Computed values

| compound | space group | system | method | calculated band-gap energy [eV] | measured |
|---|---|---|---|---|---|
| CFSr | C2/m | (001) in-plane biaxial strain of -4.5%, no out-of-plane cell relaxation | evGW0@r2SCAN | 6.43 | - |
| TiSi2O6 | C2 | - | LDA | 4.47 | - |
| Cs2SnCl2At2 | I4/mmm | at 1 GPa | mTASK | 2.36 | - |
| ordered PbSe0.5Te0.5 | P4/mmm | - | GW (G0W0 from r2SCAN) | 0.48 | PbSe0.5Te0.5 (alloy, Fm-3m): band gap 0.3 eV (300 K, optical gap) |
| Cs2CuKP2Rb2 | R-3m | - | r²SCAN | 1.15 | - |
| FeSi2 | Fm-3m | +3% shear strain between [110] and [001] | HSE06 | 0.00 | unstrained FeSi2 (β, Cmce): band gap 0.85 eV (direct, approximate) |
| UCr2 | Imma | - | HSE06 | 0.00 | - |
| AlZn4Zr5 | P4/mmm | - | LDA+SOC | 0.00 | - |
| Hg5Se4Te | P3m1 | -1.5% uniaxial strain along [0001], other dimensions held | HSE03 | 0.00 | - |
| W5TiNi2 | P-4m2 | - | HSEsol | 0.00 | - |
| NbSn2 | I4/mcm | - | PBEsol | 0.00 | NbSn2 (Fddd): band gap 0 eV (a metal, no gap) |
| CaMoZr2 | P4/mmm | - | r²SCAN | 0.00 | - |
| Se2Te4Zr3 | P-3m1 | (0001) in-plane biaxial strain of -2.25%, no out-of-plane cell relaxation | SOGGA | 0.00 | - |
| ordered Mg0.5Hg0.5GeP2 | I-4 | under uniaxial strain of -2.4% in the [001] direction | TM | 1.20 | - |
| carbon tet | C2/c | - | B3LYP | 6.21 | - |
| Cd3Pb4S3Se4 | R3m | - | mBEEF | 0.74 | - |
| Sr2MgBN3 | P4/mmm | - | sX-LDA | 0.80 | - |
| SO3 | P21/c | +3% biaxial strain in the (001) plane | TASK | 7.15 | - |
| ordered MgSi0.5Ge0.5PAs | P1 | ordered P1 structure with 58% unlike-atom pairs | MS1 | 1.74 | - |
| Co3O8P | R-3m | P = 20 GPa | HSE06 | 0.00 | - |
| Ge2In4La3 | C2/m | - | HSE06 | 0.00 | - |
| Au2MgSeSiTe3 | P1 | - | TPSSh | 1.39 | - |
| ZnZr | Pm-3m | - | TPSS | 0.00 | - |
| Na4GaCl5 | C2/m | -1% biaxial strain in the (001) plane | r²SCAN | 3.94 | - |
| Li4SnSiS6 | Cm | - | HSE06 | 2.53 | - |
| Al3Ir7 | C2/m | ε_biax = +1% in the (010) plane | MS-PBEl | 0.00 | - |
| CdO | Fm-3m | +0.8% biaxial strain in the (001) plane | LDA | 0.00 | unstrained CdO (Fm-3m): band gap 0.84 eV (100 K, thermoreflectance) |
| Zr2Al3 | Fdd2 | - | HSE06 | 0.00 | - |
| LaGd5IrSe2 | Amm2 | - | HSE06 | 0.00 | - |
| C14H8CuP6O2 | P-1 | P = 3 GPa | rVV10 | 0.00 | - |
| NiAs-type AuSn | - | ε_biax = +1% in the (0001) plane | PBEsol+D3(BJ) | 0.00 | unstrained AuSn (B8_1, P63/mmc): band gap 0 eV (a metal, no gap) |
| NaNbS2 | P-6m2 | - | vdW-DF-C09 | 0.52 | - |